DFT results

## Ti2Cu3Ga [P4/mmm], on the lattice of Ti2Ru3Ga
DFT (LDA) results
remark: doubtful
DOS near EF (about ±0.2 eV): 0.943 states/eV per atom

## bismuthinite (bismuth sulfide), [001] axis strained uniaxially by -0.8%
r2SCAN+D3(BJ) results
a-axis lattice constant: 11.38 angstrom
unit cell dimension b: 3.989 angstrom
c-axis length: 10.98 angstrom
crystal density: 6.845 g/cm3
mean nearest-neighbor separation: 2.656 angstrom
minimum distance from Bi to its nearest neighbors: 2.610 angstrom
observed: Bi2S3 (Pnma): a = 11.316, b = 3.971, c = 11.178 Å (diffraction, on the paper's own axes); unstrained Bi2S3 (orthorhombic, Pnma): density 6.78 g/cm³ (298 K)

## MoPRh [P-62m]
WC results
DOS near EF (about ±0.2 eV): 0.456 states/eV per atom

## YHfZr [P3m1]
DFT-r2SCAN results
remark: without LO-TO splitting
maximum zone-center phonon frequency (no LO-TO splitting): 148 cm-1

## NTaV [P-3m1]
PET-MAD-S 1.6 (machine-learned potential) results
enthalpy of formation: -0.95 eV/atom

## CuAl2-type NiTa2, ε_biax = +1% in the (100) plane
r2SCAN+SOC results
DOS near EF (about ±0.2 eV): 0.874 states/eV per atom
energy difference ΔE with respect to the unstrained lattice: 3.381 meV atom⁻¹
average in-plane stress (σxx + σyy)/2 (tensile > 0): 3.505 GPa

## ZrSiC2 [P3m1], -2.4% biaxial strain in the (0001) plane
DFT-PBEsol results
energy difference ΔE with respect to the unstrained lattice: 11.05 meV atom⁻¹
average in-plane stress (σxx + σyy)/2 (tensile > 0): -5.739 GPa

## BiDyPd [F-43m]
DFT-PBEsol results
remark: not the ground state
magnetization M: 1.62 μB per atom

## AgCoNi [I4mm]
PET-OMat-S (machine-learned potential) results
remark: without LO-TO splitting
maximum zone-center phonon frequency (no LO-TO splitting): 251 cm-1

## InLiSe4Zn2 [I-42m]
vdW-DF2 results
calculated minimum direct band gap: 0.943 eV

## 1T-hafnium diselenide, [1-100] axis strained uniaxially by +1.6%
DFT (LDA) results
energy difference ΔE with respect to the unstrained lattice: 1.905 meV atom⁻¹
σ (uniaxial, tension positive): 1.889 GPa

## ordered SrAl1.5Ga2.5S7 [P1]
optPBE-vdW results
remark: doubtful
mh* (harmonic average over directions): 1.169 m_0

## Ni2O7PbSn2 [I4/mmm]
SevenNet-0 (machine-learned potential) results
remark: not the ground state
frequency of the lowest Γ-point optical mode (negative values denote imaginary frequencies): -69.90 cm-1

## Ba4BiBrSTe [I-4m2]
rev-vdW-DF2 results
electron effective mass m*: 0.34 m_0

## Ra3SrO4 [Cmmm]
PET-MAD-S 1.6 (machine-learned potential) results
frequency of the lowest Γ-point optical mode (negative values denote imaginary frequencies): -92.44 cm-1

## Ti3In [Pm-3m]
DFT-PBEsol results
enthalpy of formation: -0.17 eV/atom